Simulation summary

WSeTe [P-3m1], sheet, 2 layers by r2SCAN+D3(BJ) => cleavage energy 0.48 J/m²
ordered WSe1.5Te0.5 [C2/m] by DFT (LDA) (remark: doubtful) => mean electron mass 0.47 electron masses
BP, (110) slab, film thickness ~10 Å by HSE06@PBE => electron affinity 4.73 eV
zinc-blende InSb [F-43m], (110) surface, 11.5 Å film by DFT-PBE => ionization potential 4.49 eV [measured: ionisation energy 4.77 eV (single crystal, (110) face, photoelectric threshold)]
ordered Hf0.25Ti0.75O2 [C222], neutral v_O center (site 2 of 3), pure-element reservoirs, 36-atom supercell by optB88-vdW (remark: doubtful: it includes the strain energy of another functional's geometry) => defect formation energy 5.51 eV
BiTeI, Si substituting for Bi in a sheet, under +0.75% of biaxial strain in its plane, 14.3% Si by DFT-PBE (remark: doubtful) => ionization potential 5.18 eV
Na3CaYSe4 [P-43m], Ti substituting for Y, 1 in 4 by DFT-r2SCAN => lattice constant a 6.465 Å, mean distance from the doped site to its 4 nearest neighbours 2.552 Å, change in volume per atom -2.329 %
PtNiGeSi [P2_1/m], (010)-oriented surface, 7.2 Å thick film by DFT-PBE => mean distance to the nearest neighbour 2.333 Å, distance between the film's outermost nuclei 5.708 Å, shortest distance between two atoms 2.263 Å
cubic LuH2, neutral v_Lu center, supercell of 24 atoms by DFT-r2SCAN (remark: doubtful: the average over energy may be far from the value at the Fermi level itself, and can even change the other way) => density of states within about 0.4 eV of the Fermi level 0.180 states/eV per atom
PdNiGeSi [P2_1/m] by PET-OMat-S (machine-learned potential) => bulk modulus 134 GPa
NaBiS2 [R-3m], (11-20)-oriented surface, 4.0 Å thick film by DFT-PBEsol => ionization potential 4.87 eV
FeIBr, 2D slab by DFT-PBEsol (remark: doubtful) => work function 4.75 eV
TiZrCN [R3m], Hf_Zr center, 1/7 substitution by r2SCAN+rVV10 (remark: doubtful: it includes the strain energy of another functional's geometry) => substitution energy -0.24 eV
HfZrSe2Te2 [P-3m1], neutral Zr-on-Hf antisite, 24-atom cell, from the pure elements by SevenNet-0 (machine-learned potential) (remark: doubtful: it includes the strain energy of another functional's geometry) => defect formation energy -0.14 eV
orthorhombic InS [Pnnm], (010)-oriented surface, 21.4 Å thick film by DFT-PBE (remark: doubtful: it includes the strain energy of another functional's geometry) => surface energy 0.62 J/m²
ordered Zr0.25Ti0.75O2 [C222], neutral v_O center (site 2 of 3), pure-element reservoirs, 36-atom supercell by MACE-MPA-0+D3(BJ) (machine-learned potential) => defect formation energy 5.05 eV
WMoSe3Te [P3m1] by optB88-vdW => calculated band gap 0.78 eV
ordered In0.4Al0.6P [Imm2], (100)-oriented surface, 4.0 Å thick film by DFT-PBEsol => electron affinity 3.74 eV
δ-Pd2Al3 [P-3m1], Au substituting for Pd, 1 in 12 by DFT-PBE => density of states within about 0.4 eV of the Fermi level 0.236 states/eV per atom
1T-PtSe2 [P-3m1], Cl_Se center, 1/18 substitution by PBE+D3(BJ) => lattice constant a 3.766 Å, lattice constant c 4.864 Å, mean distance from the doped site to its 3 nearest neighbours 2.593 Å, change in volume per atom 0.536 %
AlCl3 [C2/m] by vdW-DF-cx => mean electron mass 1.09 electron masses
In2Al2P3As [R3m], neutral In vacancy (next to 4 P), 32-atom cell, from the pure elements by DFT-r2SCAN (remark: doubtful) => defect formation energy 4.44 eV
CuPt-ordered Ga2AsSb [R3m], neutral Ga vacancy (next to 3 As and 1 Sb), 28-atom cell by DFT-PBE => mean outward shift of the defect site's first shell of neighbours -0.199 Å, largest shift of a host atom 0.384 Å
RuCoSi2 [P21], (001) surface, 4.6 Å film by DFT-PBEsol => surface energy 2.19 J/m²
FeB-type LaSi, neutral v_Si center, Si-rich limit, 32-atom supercell by SevenNet-l3i5 (machine-learned potential) => defect formation energy 1.89 eV
CaPd2Ge2 [I4/mmm], (100)-oriented surface, 8.5 Å thick film by MS2 => work function 4.10 eV
NbWS4 [Pm], 2D slab, 1-layer slab by DFT-r2SCAN => work function 6.06 eV
Hf3NiSi4 [Pm] by PET-OMat-S (machine-learned potential) => elastic Debye temperature 302.5 K
Ge7Si5 [Cm], P substituting for Si (site 1 of 5), 10% P by SCAN => calculated widest gap near the Fermi level 0.275 eV, calculated gap between filled and empty levels 0.000 eV
ferroelectric LiTaO3 [R3c], neutral Ta_Li center, supercell of 40 atoms by PBE0@PBE => calculated widest gap near the Fermi level 3.688 eV, calculated gap between filled and empty levels 1.555 eV, net spin moment of the cell 2 μB, largest spin moment on one atom 0.679 μB [measured: undoped LiTaO3 (R3c): band gap 4.5 eV (UV absorption edge)]
TiNb2MoN4 [P-3m1], neutral Nb-on-Mo antisite, 32-atom cell by DFT-PBE => density of states within about 0.4 eV of the Fermi level 0.389 states/eV per atom
PdNiGe2 [Pmc21], (010) surface, 6.0 Å film by PET-OMat-S (machine-learned potential) => surface energy 1.26 J/m²